- Mo3SSe5 in Cm, -0.75% biaxial strain in the (001) plane: r2SCAN+D3(BJ) (remark: doubtful) effective mass of electrons 0.61 m_e
- Mg2FeH6 in Fm-3m, +6.75% shear strain between [110] and [001]: MACE-MPA-0 (machine-learned potential) (remark: without LO-TO splitting) ω_max(Γ) 1910 cm⁻¹; vs experimental value: unstrained Mg2FeH6 (Fm-3m): highest zone-centre phonon = 1873 cm⁻¹ (Raman and inelastic neutron scattering)
- Zr2WSi2 in P4/mbm, +2.4% biaxial strain in the (001) plane, other dimensions held: LAK optical reflectance for 589 nm light 49.86 %, real part of the complex refractive index at 589 nm 3.396, extinction coefficient at 589 nm 2.787, real part of the complex refractive index at 193 nm 2.322, extinction coefficient at 193 nm 2.356
- MgSnSi2O7 in C2: r2SCAN Sn-site bond length averaged over the 6 nearest neighbours 2.066 Å
- Cs2InF5 in P4/mmm: vdW-DF2 formation energy from the elements -2.91 eV/atom
- ordered W0.25Mo0.75 in P2/m, +0.75% uniaxial strain along [001]: WC DOS near EF (about ±0.2 eV) 0.597 states/eV per atom, mean magnitude of the group velocity on the Fermi surface 6.990 10⁵ m/s
- MgCdSeTe in R3m, -1% biaxial strain in the (10-10) plane: r2SCAN total energy per atom referenced to zero strain 1.392 meV/atom, half-trace of the in-plane stress tensor (compression negative) -0.668 GPa
- Mn2Co3Ge in P-3m1: r2SCAN formation energy from the elements -0.26 eV/atom
- La3Cu3Sb4 in I-43d: r2SCAN mean atomic volume 24.2 Å^3/atom
- CrAg4 in P-1: PBEsol mean atomic volume 16.4 Å^3/atom
- LaAg2O4 in I41/a: r2SCAN lattice parameter a 6.084 Å, length of lattice vector c 10.41 Å, mass per unit volume 7.216 g/cc, mean nearest-neighbor separation 2.127 Å, minimum distance from Ag to its nearest neighbors 2.060 Å, maximum distance from Ag to its first-shell neighbors 2.079 Å
- C10H4F2O2S in Pnma: r2SCAN+D3(BJ) mean atomic volume 11.1 Å^3/atom; vs experimental value: volume = 11.22 Å³/atom (120 K, diffraction)